SiGeO4 (space group Cmmm), (100) surface, 9.2-Å-thick slab
functional: MACE-MPA-0 (machine-learned potential)
surface energy: 1.2 J/m²

SiO2 (space group P213), neutral Vac_Si (site 1 of 2), 24-atom supercell, Si-rich conditions
functional: DFT (PBEsol)
remark: doubtful: it includes the strain energy of another functional's geometry
formation energy: 16.4 eV

Co2Pd (space group P63/mmc), (10-10) surface, 14.5-Å-thick slab
functional: DFT (PBE)
magnetic moment: 1.4 μB per atom

LiGeSi (space group R3m), (11-20) surface, 11.6-Å-thick slab
functional: RPBE+D3
density of states within about 0.2 eV of the Fermi level: 0.313 states/eV per atom

Lu3ScS4 (space group Pm-3m), neutral Sc vacancy, 32-atom cell, from the pure elements
functional: DFT (PBE)
remark: doubtful
formation energy: 0.2 eV

PtSnSSe3 (space group Pm), two-dimensional crystal, 2L
functional: DFT-LDA
remark: doubtful
electron affinity: 4.8 eV

K3P (space group P63/mmc), (0001) surface, 9.7-Å-thick slab
functional: DFT-LDA
ionization energy: 2.3 eV

orthorhombic PtSi (space group Pnma)
functional: WC
theoretical band gap: 0.0 eV
expt.: band gap = 0 eV (B31, a metal, no gap)

AlFeCo2 (space group P4/mmm), (110) surface, 8.1-Å-thick slab
functional: DFT (PBEsol)
density of states within about 0.2 eV of the Fermi level: 0.665 states/eV per atom
spin polarisation near the Fermi level: -37.49 %
largest spin moment on one atom: 2.934 μB

Zn2CdSSe2 (space group Cm), (010) surface, 6.1-Å-thick slab
functional: DFT (PBE)
surface energy: 0.3 J/m²

Pd2NiCoSi8 (space group Pmmm)
functional: DFT (r2SCAN)
volume: 14 Å³ per atom

Si2N2O (space group Cmc21), neutral Vac_N, 30-site supercell
functional: r2SCAN+D4
net spin moment of the cell: 1 μB
largest spin moment on one atom: 0.184 μB

ferroelectric orthorhombic HfO2, (100) surface, 10.5-Å-thick slab
functional: DFT (PBEsol)
electron affinity: 3.1 eV
expt.: HfO2 (phase not stated): electron affinity = 2.7 eV

AlIn2GaO6 (space group P-6m2), neutral In vacancy, 40-atom cell
functional: optB88-vdW
net spin moment of the cell: 2.997 μB
largest spin moment on one atom: 0.308 μB

ZnO (space group F-43m)
functional: PBEsol+D3
volume: 12 Å³ per atom
expt.: ZnO (P63mc): volume = 11.90 Å³/atom (293 K, diffraction)

Al2ScInO6 (space group P21/c), (010) surface, 7.7-Å-thick slab
functional: PBE0
ionization energy: 7.3 eV

In2AgRbBr8 (space group P-1)
functional: PET-OMat-S+D3(BJ) (machine-learned potential)
remark: doubtful: the cell and its end members may not have kept one structure
energy of mixing from RbInBr4 and AgInBr4 in the P21/c structure: 5.545 meV/atom

MoWSe2Te2 (space group P3m1), neutral Mo_W (site 1 of 2), 36-atom cell, μi = μi(pure element)
functional: SevenNet-0 (machine-learned potential)
remark: doubtful: it includes the strain energy of another functional's geometry
formation energy: -0.4 eV

OsMg2H6 (space group Fm-3m), (111) surface, 15.3-Å-thick slab
functional: SevenNet-0+D3(BJ) (machine-learned potential)
surface energy: 0.7 J/m²

Si2GeSn (space group R3m), (11-20) surface, slab thickness 4.1 Å, H-passivated
functional: DFT (PBEsol)
distance between the film's outermost nuclei other than H: 2.117 Å
shortest distance between two atoms other than H: 2.390 Å

defect chalcopyrite In2ZnSe4, Al_Zn, (001)-oriented, in-plane biaxial strain of +0.75%, 1 of 5 sites doped
functional: DFT (PBEsol)
lattice constant a: 5.718 Å
lattice constant c: 11.51 Å
mean distance from the doped site to its 4 nearest neighbours: 2.424 Å
change in volume per atom: 0.898 %

TaMoS4 (space group Pmmn), sheet, 1 layer
functional: PBE+D3(BJ)
cleavage energy: 0.6 J/m²

Al6AsP2Sb3 (space group Cm)
functional: PET-MAD-S 1.6+D3(BJ) (machine-learned potential)
volume: 25 Å³ per atom

AlScYN3 (space group C2/m), (100) surface, 9.6-Å-thick slab
functional: DFT (PBE)
electron affinity: 2.4 eV

PdPtSi (space group I-4m2), (100) surface, 6.0-Å-thick slab
functional: PET-OMAD-S (machine-learned potential)
remark: doubtful
surface energy: 1.5 J/m²

Ga3In2As4Sb (space group R3m), (11-20) surface, 4.2-Å-thick slab
functional: DFT (r2SCAN)
surface energy: 0.5 J/m²

CdO (space group P42/mnm), (100) surface, 12.2-Å-thick slab
functional: DFT (PBEsol)
ionization energy: 5.7 eV

Ni9PtCo2 (space group P-3m1)
functional: PET-OMat-S (machine-learned potential)
shear modulus (Hill average): 92.23 GPa
Young's modulus (Hill average): 239.5 GPa
elastic constant C11: 347.4 GPa
elastic constant C12: 134.8 GPa
elastic constant C13: 112.7 GPa
elastic constant C33: 366.7 GPa

Hf3Sc (space group P63/mmc), (10-10) surface, 11.1-Å-thick slab
functional: MACE-MPA-0 (machine-learned potential)
surface energy: 1.5 J/m²

FeNaF3 (space group Cmcm), (110) surface, 9.0-Å-thick slab
functional: DFT (PBE)
surface energy: 0.4 J/m²

TiGeSi (space group P2/c), (001) surface, 12.1-Å-thick slab
functional: DFT-LDA
remark: doubtful: it includes the strain energy of another functional's geometry
surface energy: 2.0 J/m²

Al4Ti, thin (001)-oriented layer, roughly 10 Å in thickness, a {310} face of the cubic parent, outermost aluminum substituted with nickel
functional: DFT (PBE)
work function: 4.6 eV